r²SCAN run on NiAg4F7 (space group F-43m, cubic) finished: highest spin moment of any atom = 1.910 Bohr magnetons
MACE-MPA-0 (machine-learned potential) run on V (space group Im-3m) finished: B_0 = 185 GPa [experimental value: bulk modulus 162 GPa]
PW91 run on VS2 (vanadium(IV) sulfide), two-dimensional (2D) nanosheet, biaxially strained in plane by +1.2% finished: theoretical E_gap = 0.00 eV
PBEsol+D3 run on SiGe3O8 (space group Immm, orthorhombic), -1% equibiaxial strain in (001) finished: conduction-band effective mass = 0.29 m_e
PBE+D3(BJ) run on ReSnS2Se2 (space group P3m1, trigonal) finished: D(E) averaged from about 0.2 eV below to about 0.2 eV above E_F = 0.466 states/eV per atom
MACE-MPA-0+D3(BJ) (machine-learned potential) run on In4NP3 (space group R3m, rhombohedral), -1% [1-100] uniaxial strain finished: atomic volume = 23.0 A^3/atom
PBE+D3(BJ) run on Cd5S2SeTe2 (space group I-4m2), -1.2% uniaxial strain along [001] finished: theoretical direct gap E_g,dir = 0.421 eV
PBEsol run on BiHg2K2Sb (space group P-6m2, hexagonal) finished: lowest optical phonon frequency at Γ (imaginary shown as negative) = -37.62 cm^-1
WC run on LuCoMnO4 (space group R3m), -4.5% biaxial strain in the (0001) plane finished: D(E) averaged from about 0.2 eV below to about 0.2 eV above E_F = 0.293 states/eV per atom, electron spin polarization in an energy window around E_F = -77.27 %, highest spin moment of any atom = 3.457 Bohr magnetons
rigid-ion Morse (force field) run on Ti2CaBaO6 (space group P4/mmm, tetragonal), +4.5% equibiaxial strain in (110) finished: strain-induced change in total energy = 48.63 meV per atom, mean in-plane normal stress in the tension-positive convention = 13.27 GPa
RPBE run on Ag5NiSn2 (space group Pmm2) (remark: doubtful: it includes the strain energy of another functional's geometry) finished: ΔE_f = 0.09 eV atom⁻¹
WC run on NiBaSTe (space group Pmm2, orthorhombic) finished: atomic volume = 24.6 A^3/atom
PBEsol run on ZnGe4S5 (space group I4/mmm), at 4 GPa finished: theoretical E_gap = 0.00 eV
GW (G0W0@PBE) run on Li2O (space group Pn-3m) finished: theoretical E_gap = 4.46 eV [experimental value: Li2O (Fm-3m): band gap 8.0 eV (single crystal)]
rev-vdW-DF2 run on 3R-MoTe2 (space group R3m) finished: atomic volume = 25.5 A^3/atom [experimental value: MoTe2 (P63/mmc): volume 24.96 Å³/atom (diffraction)]
MACE-MPA-0 (machine-learned potential) run on cubic lanthanum aluminium oxide (space group Pm-3m, cubic), at the lattice parameters of YAlO3 finished: shear modulus (VRH average) = 153.3 GPa, Young's modulus E in the Hill approximation = 386.1 GPa, elastic stiffness coefficient c11 = 442.4 GPa, elastic stiffness coefficient c12 = 178.9 GPa, elastic stiffness coefficient c44 = 169.7 GPa, VRH Poisson's ratio = 0.259
PBE+U run on Cr7LiO12 (space group Im-3, cubic) finished: net magnetic moment μ = 0.95 μ_B/atom
HSE06 run on HgZn3S3Se (space group P3m1) finished: theoretical E_gap = 1.79 eV
PET-OMat-S (machine-learned potential) run on LiMnRhO4 (space group Imma), -1% uniaxial strain along [100] finished: atomic volume = 10.6 A^3/atom
r2SCAN+D3(BJ) run on TeSe (space group C2, monoclinic), C2-ordered, unlike-pair fraction 100% (remark: doubtful: it includes the strain energy of another functional's geometry) finished: ΔE_f = -0.01 eV atom⁻¹
r²SCAN run on Ba2SrMn6O15 (space group C2/m) finished: highest spin moment of any atom = 2.990 Bohr magnetons
rev-vdW-DF2 run on WReS4 (space group P-6m2) finished: ΔE_f = -0.67 eV atom⁻¹
PBEsol run on NiAs-type cobalt monoarsenide finished: D(E) averaged from about 0.2 eV below to about 0.2 eV above E_F = 0.617 states/eV per atom, ⟨v_F⟩ = 4.930 10⁵ m/s
PW91 run on SiGe (space group Pmna) finished: lowest optical phonon frequency at Γ (imaginary shown as negative) = 72.07 cm^-1